First-principles data

Formula, Symmetry, Case, Method, Average volume per atom [Å³/atom], experiment
SrIn intermetallic, "P63/mmc, no. 194", -, r2SCAN+D3(BJ)-ATM, 41, -
In3Ga3NP4As, "P1, no. 1", +1.5% (010) biaxial strain, PET-OMAD-S+D3(BJ) (machine-learned potential), 21, -
La2AgAuSn4 intermetallic, "Amm2, no. 38", -, HSE06, 26, -
SrSn3Ti4O12, Amm2, -, PBEsol, 13, -
La2YNi9, R-3m, -, PBEsol, 14, -
NaZrPO5, "C2/c, no. 15", +2.4% (001) biaxial strain, MACE-MPA-0 (machine-learned potential), 14, -
In6P4AsSb, "P3m1, no. 156", at 1.5 gigapascals, PET-OMat-S (machine-learned potential), 28, -
ordered RbCd0.5Zn0.5F3, "Fm-3m, no. 225", -, AM05, 16, -
magnesium nickel platinum sulfide (Mg4NiPtS8), "C2/m, no. 12", under uniaxial strain of +1.6% in the [100] direction, r2SCAN, 19, -
lead tin telluride (Pb3SnTe4), "C2/m, no. 12", -1% (001) biaxial strain, r2SCAN, 34, -
PbGe14Si, P3m1, at 2 GPa, r2SCAN, 23, -
francium potassium niobium oxide (FrK2NbO4), "I-42m, no. 121", -, HSE06, 22, -
BaCuO2, Cmmm, +1.6% uniaxial strain along [010], PET-MAD-S 1.6 (machine-learned potential), 15, -
beryllium mercury sulfide (Be3HgS4), "P-43m, no. 215", -, LC-ωPBE, 17, -
ordered Sb2Se1.25S0.25Te1.5, "Cm, no. 8", under uniaxial strain of +3% in the [100] direction, r2SCAN+D3(BJ), 30, -
NiAs-type aluminium arsenide, -, +1% (0001) biaxial strain, LDA, 18, unstrained AlAs (F-43m): volume 22.67 Å³/atom (diffraction)